Computed values

Q: What does DFT-r2SCAN give for MgFeIr in No. 129?
A: The mean atomic volume is 15.1 Å³/atom.

Task: estimate the DFT-PBEsol result for Ti3CrC4 in No. 194.
Answer: volumetric mass density 5.40 g/cc, energy relative to the most stable decomposition products 7 meV/atom and Fermi-level density of states 0.07 per eV per atom

Task: estimate the band alignment in G0W0 (on r2SCAN's bands) result for the (10-11) surface plane of InGa3(BO3)4 in No. 155.
Answer: ionization energy (G0W0) 9.81 eV and G0W0 electron affinity of the most stable surface 4.44 eV

Q: What does DFT-r2SCAN give for Hf3Pt3Sb4 in No. 220?
A: The G is 54 GPa and the tensile modulus is 143 GPa.

Task: estimate the G0W0 from r2SCAN (with r2SCAN's spin-orbit coupling added) result for Ba3AgCdS3F3 in No. 21.
Answer: theoretical Eg^dir (G0W0+SOC) 3.55 eV and theoretical difference between the direct and fundamental band gaps (G0W0+SOC) 0.00 eV

Task: estimate the r2SCAN+rVV10 result for rock-salt AmTe.
Answer: maximum on-site magnetic moment 6.62 μ_B, magnetisation μ0M 1.23 T, spin polarization ratio at the Fermi energy (absolute value) 82 % and E(lowest non-FM order) − E(FM) 45 meV per magnetic atom

Task: estimate the DFT-r2SCAN result for Fe10Pt17Al3 in No. 10.
Answer: mean atomic volume 14.3 Å³/atom

Task: estimate the HSE06 with spin-orbit coupling result for Y2Bi4O8Te in P42/mcm.
Answer: difference between the direct and fundamental band gaps (HSE06+SOC) 0.00 eV and spin–orbit lowering of the HSE06 gap Eg 0.39 eV

As measured, USbSe (P4/nmm) has an ordered moment of 1.5 μB (ZrSiS type, for U) and a saturation moment per atom of 0.56 μB (5 K, spontaneous moment from easy-axis magnetisation).
Task: estimate the DFT-r2SCAN result for USbSe in No. 129 (remark: the magnetic order is undecided).
Answer: maximum on-site magnetic moment 2.60 μ_B, magnetisation μ0M 0.41 T, spin polarization ratio at the Fermi energy (absolute value) 62 % and E(lowest non-FM order) − E(FM) 3 meV per magnetic atom

Q: What does DFT-r2SCAN give for CsBa11Th4Au24Zn8 in No. 65?
A: The total magnetic moment per atom is 0.00 μB/atom.

Task: estimate the DFT-r2SCAN result for Rb2ZnSiH6 in No. 166.
Answer: volumetric mass density 2.30 g/cc and cohesive energy (E_coh) 2.38 eV/atom

Q: What does DFT-r2SCAN give for the (1 2 1) surface plane of GdNiO3 in No. 62?
A: The non-dissociative H2 adsorption energy with the r2SCAN functional is -0.13 eV.